Simulation summary

crystal  space group  case  theory  remark  result  observed
CuNi3  Pm-3m  (111) surface, 10.1 Å film  PBE  -  magnetic moment per atom 0.4 μ_B/atom  -
(100)-oriented SnGe5 surface  C2/m  slab thickness 12.5 Å, H-passivated  PBE  -  ionization energy 4.3 eV  -
(11-20)-oriented Pb5SSe2Te2 surface  R3m  film 8.8 angstroms in thickness  PW91  -  calculated E_g^dir 1.139 eV  -
Na2Mn3O7  P-1  -  PBEsol  -  highest spin magnetic moment among all atomic sites 2.383 Bohr magnetons  -
ordered W0.5Mo0.5Te2  Pmn21  2D form, layer count 1  optB88-vdW  doubtful: it includes the strain energy of another functional's geometry  ΔE_f 0.0 eV/atom  -
(010)-oriented hafnium silicate surface  Cmmm  film 6.5 angstroms in thickness  PBEsol  -  mean nearest-neighbour distance 1.826 Å; extent of the slab's atomic coordinates along the surface normal 5.860 Å; minimum distance between any two atoms 1.725 Å  -
Ta2MoCo  Fm-3m  -  PBE  -  density of electronic states g(E) within roughly 0.2 eV on either side of the Fermi level 0.688 states/eV per atom; Fermi velocity averaged over the Fermi surface 3.485 10⁵ m/s; spin polarization around the Fermi energy 47.92 %; highest spin magnetic moment among all atomic sites 0.991 Bohr magnetons; isotropic shear modulus μ (Hill approximation) 92.52 GPa; E_Hill 243.2 GPa  -
(10-10)-oriented NiAs-type vanadium phosphide surface  P63/mmc  film 10.9 angstroms in thickness  PBE  -  spin polarization around the Fermi energy 7.30 %  -
(010)-oriented orthorhombic KCNS surface  -  film 16.4 angstroms in thickness  PBEsol  -  electron affinity (EA) 1.9 eV  -
Ba2ZnO3  C2/c  neutral Zn interstitial (Zn_i), 24-atom supercell, referenced to the pure elements  PBEsol  doubtful  formation energy 3.6 eV  -
CsRbKScH6  F-43m  -  PBE  -  static relative permittivity 14  -
kochkarite (PbBi4Te7)  P-3m1  neutral Pb antisite on the Te site (PbTe) (site 4 of 4), supercell of 36 atoms  PBE+D3(BJ)  -  highest spin magnetic moment among all atomic sites 0.249 Bohr magnetons  -
(001)-oriented alpha-PbO2-type germanium dioxide surface  Pbcn  film 7.2 angstroms in thickness  HSE06@PBE  -  ionization energy 8.8 eV  -
NaAlSi  P4/nmm  Ge replacing Si (GeSi), 1 of 8 replaced  r2SCAN  -  lattice constant a 4.111 Å; c 7.310 Å; average of the 4 shortest interatomic distances from the doping site 2.598 Å; per-atom volume change ΔV/V_0 0.280 %  -
rutile-type ruthenium dioxide  -  -  PBEsol  -  mean atomic volume 10 A^3/atom  volume = 10.45 Å³/atom (diffraction)
palladium  -  -  PW91  doubtful  density of electronic states g(E) within roughly 0.4 eV on either side of the Fermi level 1.572 states/eV per atom  -
cubic scandium fluoride  -  -  HSE06  -  calculated band gap E_g 8.8 eV  -
(100)-oriented RuRh5 surface  C2/m  film 17.0 angstroms in thickness  PBE  -  density of electronic states g(E) within roughly 0.2 eV on either side of the Fermi level 1.208 states/eV per atom  -
(100)-oriented Si3GeSn2 surface  Imm2  slab thickness 4.1 Å, H-passivated  PBE  -  ionization energy 4.8 eV  -
ordered W0.5Mo0.5Al5  P312  -  LDA  doubtful: it includes the strain energy of another functional's geometry  ΔE_f -0.2 eV/atom  -
(001)-oriented barium monosilicide surface  Cmcm  film 4.1 angstroms in thickness  PBE+D3(BJ)  doubtful: it includes the strain energy of another functional's geometry  surface energy per unit area 0.7 J/m^2  -
sodium cuprate(III)  C2/m  -  PBE  -  B_0 63 GPa  -
BiSbSeTe2  R3m  -  PBE+D3(BJ)  -  mean atomic volume 31 A^3/atom  -
(110)-oriented IrNiSi2 surface  Pmc21  film 8.7 angstroms in thickness  PW91  -  density of electronic states g(E) within roughly 0.2 eV on either side of the Fermi level 0.423 states/eV per atom  -
Ca8BiSb3O2  Amm2  -  PBE  -  hole effective mass (harmonic mean over directions) 0.238 m0; alloy formation enthalpy from the I4/mmm parent compounds Ca4Sb2O and Ca4Bi2O 0.352 meV atom⁻¹  -
phenacite-type germanium nitride  -  neutral N interstitial (N_i), supercell of 28 atoms  PBEsol  -  largest displacement of a host atom 0.841 Å  -
GeCO4  Cc  -  rev-vdW-DF2  doubtful: it includes the strain energy of another functional's geometry  ΔE_f -1.3 eV/atom  -
BiSb3STe2Se3  Cm  -  r2SCAN+D3(BJ)  -  calculated band gap E_g 0.3 eV  -
chromium(III) oxychloride  -  neutral Cl-site vacancy (VCl) in a sheet, supercell of 24 atoms  LDA  -  thickness between the outermost atoms 5.038 Å; mean outward NN displacement Δr around the defect 0.009 Å; largest displacement of a host atom 0.086 Å  -
CdFeBr4  -  2D form  LDA  -  highest spin magnetic moment among all atomic sites 3.463 Bohr magnetons  -
Au2O3  Fdd2  (010) surface, 12.8 Å film  PBE  -  ionization energy 6.5 eV  -
ordered Sn0.375Si0.625  P3m1  -  LAK  doubtful  density of electronic states g(E) within roughly 0.4 eV on either side of the Fermi level 0.129 states/eV per atom  -